DFT results

r2SCAN gives Heusler Rh2MnGe in Fm-3m a largest atomic moment of 3.87 μB, a magnetisation of 1.06 T, a size of the spin polarisation at Fermi level of 83 % and a lead of parallel spins over the best other order of 48 meV per magnetic atom. As measured, Rh2MnGe (Fm-3m) has a saturation moment per atom of 1.155 μB (saturation magnetisation).
r2SCAN gives Heusler Co2TaAl a largest atomic moment of 1.18 μB, a magnetisation of 0.45 T, a size of the spin polarisation at Fermi level of 100 % and a lead of parallel spins over the best other order of 131 meV per magnetic atom. Experiment gives it an ordered moment of 0.75 μB (for Co) and a saturation moment per atom of 0.375 μB.
PBEsol gives ScCl2 in R3m (remark: the magnetic order is undecided) a largest atomic moment of 0.49 μB, a magnetisation of 0.16 T, a size of the spin polarisation at Fermi level of 40 % and a lead of parallel spins over the best other order of 1 meV per magnetic atom.
r2SCAN predicts that Ba6InN2 in P-6m2 has a largest atomic moment of 0.23 μB, a magnetisation of 0.00 T, a size of the spin polarisation at Fermi level of 0.0 % and a lead of parallel spins over the best other order of -9 meV per magnetic atom.
r2SCAN predicts that AgCrS2 in R3m has a largest atomic moment of 2.76 μB, a magnetisation of 0.00 T and a lead of parallel spins over the best other order of -3 meV per magnetic atom. When AgCrS2 (R3m) is measured, the ordered moment is 2.66 μB (for Cr, at 1.5 K, by neutron diffraction, on a powder).
r2SCAN gives Y2MgZrSb2 in P-4m2 a largest atomic moment of 0.44 μB, a magnetisation of 0.00 T, a size of the spin polarisation at Fermi level of 0.0 % and a lead of parallel spins over the best other order of -24.6 meV per magnetic atom.
r2SCAN+U gives K2BeVF6 in Fm-3m (remark: the magnetic order is undecided) a largest atomic moment of 2.28 μB, a magnetisation of 0.30 T and a lead of parallel spins over the best other order of 0.0 meV per magnetic atom.
r2SCAN+U gives FeTiO3 in Cc a largest atomic moment of 3.40 μB, a magnetisation of 0.00 T and a lead of parallel spins over the best other order of -23 meV per magnetic atom. As measured, FeTiO3 (R-3) has an ordered moment of 4 μB (for Fe, approximate, neutron diffraction).